Calculated properties

According to GW (G₀W₀@PBE), wurtzite ZnSe has a calculated electronic band gap of 2.3 eV. Experimentally, it has a band gap of 2.8 eV (wurtzite). At the HSE06@PBE level, InAl₂P₂As [I4̄m2] (lattice parameters set to InAl₂P₂Sb values) shows a calculated electronic band gap of 2.0 eV. At the r2SCAN level, LuAuGe [P6₃mc] (pressure: 4 GPa) shows a calculated electronic band gap of 0.0 eV. At the GW (G₀W₀@PBE) level, rock-salt CaTe [Fm-3m] shows a calculated electronic band gap of 2.8 eV. As measured, CaTe (Fm-3m) has an optical gap of 4.1 eV. At the PBEsol level, TaCoCuAl [P4mm] shows a calculated electronic band gap of 0.0 eV. According to HSE06@PBE, zinc blende BeS has a calculated electronic band gap of 4.1 eV. As measured, it has a band gap of 5.5 eV. At the PBE+D3(BJ) level, 2H-SnS2 [P-3m1] (-0.5% biaxial strain in the (0001) plane) shows a calculated electronic band gap of 1.3 eV. As measured, unstrained SnS2 (P-3m1) has a band gap of 2.34 eV (indirect absorption edge at 5-300 K). According to PBEsol, Al₃NP₂ [P3m1] (lattice parameters set to Ga₃NP₂ values) (remark: doubtful: the gap is so narrow that the bands may be crossed or inverted) has a calculated electronic band gap of 0.1 eV. According to LDA, TiMoVC₂ [R3m] has a calculated electronic band gap of 0.0 eV. According to PBE0@PBE, BN [P6₃/mmc] has a calculated electronic band gap of 3.3 eV. Experiment gives BN (hexagonal, P63/mmc) a band gap of 5.96 eV. At the HSE06@PBE level, GaB₂P₃ [I4̄m2] shows a calculated electronic band gap of 1.2 eV. At the HSE06@PBE level, hexagonal Na₃Sb shows a calculated electronic band gap of 1.0 eV. In the lab, it shows a band gap of 1.1 eV (α). According to PBE, fluorite CdF₂ [Fm3̄m] has a calculated electronic band gap of 3.1 eV. As measured, it has an optical gap of 8.0 eV (reflection spectroscopy). At the GW (G₀W₀@PBE) level, 3C-SiC (pressure: 2 GPa) shows a calculated electronic band gap of 2.2 eV. In experiments on SiC (β (cubic, diamond-type), F-43m) at ambient pressure, the band gap is 2.2 eV. At the LDA (VWN) level, L10 PtZn [P4/mmm] shows a calculated electronic band gap of 0.0 eV. At the RPBE level, wurtzite MgO (lattice parameters set to ZnO values) shows a calculated electronic band gap of 3.4 eV. When unstrained MgO (Fm-3m) is measured, the band gap is 7.77 eV. At the GW (G₀W₀@PBE) level, InGa3As4 [P-4m2] shows a calculated electronic band gap of 0.8 eV. Measurements on In0.25Ga0.75As (alloy, F-43m) find a band gap of 1.18 eV (film, strained on GaAs, optical measurement). At the optB88-vdW level, CsCl-type LuZn shows a calculated electronic band gap of 0.0 eV. At the vdW-DF-cx level, zinc blende CdSe [F4̄3m] (under biaxial strain of +1.6% in the (001) plane, other dimensions fixed) shows a calculated electronic band gap of 0.4 eV. As measured, unstrained CdSe (zincblende, F-43m) has a band gap of 1.7 eV (300 K). According to LDA, ScInN₂ [P4/mmm] ([001], [110] shear strain component = +1.8%) has a calculated electronic band gap of 0.6 eV. According to LDA, half-Heusler ScAuSn (remark: doubtful: the gap is so narrow that the bands may be crossed or inverted) has a calculated electronic band gap of 0.1 eV. According to HSE06@PBE, B4 ZnO (under biaxial strain of +1.2% in the (0001) plane) has a calculated electronic band gap of 2.6 eV. Experiment gives unstrained ZnO (P63mc) a band gap of 3.37 eV (powder, 10 K, photoluminescence). According to PBE0@PBE, wurtzite BP (under biaxial strain of +2.4% in the (112̄0) plane, other dimensions fixed) has a calculated electronic band gap of 2.4 eV. Measurements on unstrained BP (F-43m) find a band gap of 2.0 eV (298 K). At the HSE06@PBE level, KNaTe [P4/nmm] shows a calculated electronic band gap of 2.8 eV.